First-principles data

Formula, Space group, Theory, Remark, Heat of formation [eV per atom], measured
rhombohedral Sb2Se3, -, LDA, -, -0.25, "Sb2Se3 (Pnma): formation enthalpy -128 kJ/mol (at 298.15 K, by direct synthesis calorimetry)"
Cd5Se2Te3, "R3m, No. 160", PBE+D3(BJ), -, -0.41, -
CsFeNb2O7, "Pmc21, No. 26", PBE+U, -, -2.58, -
BaTiO3, "P63/mmc, No. 194", PBE, -, -2.95, "BaTiO3 (P4mm): formation enthalpy -1660 kJ/mol (298 K, Barin's thermochemical tables)"
MoWTe4, "P-6m2, No. 187", MS2, doubtful: it includes the strain energy of another functional's geometry, -0.19, -
Ge3N4, "P31c, No. 159", LDA, doubtful: it includes the strain energy of another functional's geometry, -0.31, Ge3N4 (phase not stated): formation enthalpy -68.2 kJ/mol (298 K)
WMoO6, "P4/nmm, No. 129", PBE, -, -2.06, -
Mg2Zn3O5, R3m, MACE-MPA-0 (machine-learned potential), -, -2.04, -
CdPTe3, C2/m, PBE+D3(BJ), -, -0.03, -
Ru2Co3AgAl6, "P-3m1, No. 164", PBEsol, doubtful: it includes the strain energy of another functional's geometry, -0.48, -
In4AlSb5, "R3m, No. 160", r2SCAN, doubtful: it includes the strain energy of another functional's geometry, -0.24, -
HgBa2FeO4, P4/mmm, RPBE, doubtful: it includes the strain energy of another functional's geometry, -1.81, -
CdPbS2, "P4/mmm, No. 123", PET-MAD-S 1.6 (machine-learned potential), -, -0.30, -
Sr4AlNbO8, "C2/m, No. 12", vdW-DF-cx, doubtful: it includes the strain energy of another functional's geometry, -3.26, -
K2TaNbO6, Pm, PBEsol, -, -2.70, -
P2S5, Fdd2, LAK, doubtful: it includes the strain energy of another functional's geometry, -0.16, "P2S5 (P-1): formation enthalpy -186 kJ/mol, or -0.275 eV/atom"